DFT results

crystal, symmetry, system, method, remark, result, measured
BaPbHfZrO6, "Pmmm, no. 47", [010] axis strained uniaxially by -1%, PBEsol, -, strain energy per atom 0.998 meV per atom; tension-positive uniaxial stress -2.247 GPa, -
Bi2Sb4Se2Te7, "C2/m, no. 12", -, PBE0, "doubtful: the step to a band edge, which was taken from another method's bands, may not hold here", calculated minimum direct band gap 0.477 eV, -
TaNbS4, P-6m2, -, PBE+D3(BJ), -, electronic density of states near the Fermi level (within about 0.2 eV) 0.808 states/eV per atom, -
Ti4WC5, "R-3m, no. 166", "(0001) biaxial strain, ε = +0.8%", LDA, -, electronic density of states near the Fermi level (within about 0.2 eV) 0.269 states/eV per atom, -
YLaTaNbO8, "P2, no. 3", -, mBJ, doubtful, electron band mass 2.93 m0, -
AlBN2, "P3m1, no. 156", [11-20] axis strained uniaxially by -2%, PBEsol, -, calculated E_g 3.83 eV, -
PbTi2SnO6, "P4/mmm, no. 123", -, MACE-MPA-0 (machine-learned potential), without LO-TO splitting, ω_max(Γ) 645 cm^-1, -
LiSbTi2S6, R3, -0.75% uniaxial strain along [0001], r2SCAN, -, calculated E_g 0.62 eV, -
Mg2SnBr6, -, "sheet, -0.8% biaxial strain in its plane", HSE03, -, calculated E_g 3.44 eV, -
SiGe3O8, C2, +2% uniaxial strain along [100], CHGNet 0.3.0 (machine-learned potential), -, strain energy per atom 0.680 meV per atom; tension-positive uniaxial stress 0.743 GPa, -
AuCo3Sn4, "C2/m, no. 12", -, PBEsol, -, volume per atom 17.7 A^3/atom, -
cubic KNbO3, -, "(001) biaxial strain, ε = +0.75%", PBEsol, -, calculated E_g 1.49 eV, -
fluorite CaF2, -, "(001) biaxial strain, ε = +1%", SevenNet-0+D3(BJ) (machine-learned potential), -, volume per atom 13.9 A^3/atom, unstrained CaF2 (Fm-3m): volume 13.59 Å³/atom (diffraction)
AgLiO, "P4/mmm, no. 123", -, PBE, -, C33 320.4 GPa; C44 19.32 GPa; ν_VRH 0.310; longitudinal acoustic velocity (polycrystalline average) 4.559 km/s; transverse acoustic velocity v_T in polycrystalline form 2.391 km/s; θ_D from the mean sound velocity 344.6 K, -
PdAgAuIn, "P3m1, no. 156", -, PET-OMat-S (machine-learned potential), -, polycrystalline shear modulus in the Voigt-Reuss-Hill approximation 18.05 GPa; E_VRH 50.67 GPa; C11 90.83 GPa; C12 73.38 GPa; C13 95.83 GPa; C33 161.8 GPa, -
magnesite (MgCO3), R-3c, -, PBE0, -, calculated E_g 7.90 eV, -
cuprite Cu2O, -, "+2.4% equibiaxial strain in (001), other strain components zero", rigid-ion Morse (force field), -, frequency of the lowest Γ-point optical mode (negative values denote imaginary frequencies) 55.60 cm^-1, -
Li2AgCl3, "Immm, no. 71", "(100) biaxial strain, ε = +2.4%", PBEsol, -, frequency of the lowest Γ-point optical mode (negative values denote imaginary frequencies) 18.41 cm^-1; average electronic part of the relative permittivity 3.694; orientationally averaged refractive index in the long-wavelength limit 1.922, -
Hf2CN, "R-3m, no. 166", "+3% equibiaxial strain in (11-20), other strain components zero", PET-MAD-S 1.6 (machine-learned potential), -, strain energy per atom 35.38 meV per atom; half-trace of the in-plane stress tensor (compression negative) 15.04 GPa, -
Ta2CrC3, "C2/m, no. 12", same cell size and shape as Ta2WC3, PBEsol, -, calculated E_g 0.00 eV, -
IrO2, "P42/mnm, no. 136", -, PBE, -, cell length a 4.540 Å; c-axis lattice parameter 3.190 Å; density 11.32 g/cm³; nearest-neighbor distance averaged over all atoms 1.981 Å; shortest O nearest-neighbour distance 1.981 Å; largest O–ligand distance in the first coordination shell 2.014 Å, "a = 4.49, c = 3.14 Å (rutile), density 11.7 g/cm³"
ZrS2, "P63/mmc, no. 194", -, MACE-MPA-0 (machine-learned potential), doubtful: it includes the strain energy of another functional's geometry, energy per atom referenced to the Fm-3m structure -102.0 meV per atom, -
2H-MoTe2, "P63/mmc, no. 194", "(0001) biaxial strain, ε = +2%", r2SCAN+rVV10, without LO-TO splitting, ω_max(Γ) 289 cm^-1, unstrained MoTe2 (P63/mmc): highest zone-centre phonon 290 cm⁻¹ (micro-Raman)
Ca2MgPdZn, "Imm2, no. 44", -, PBE, -, formation enthalpy -0.43 eV/atom, -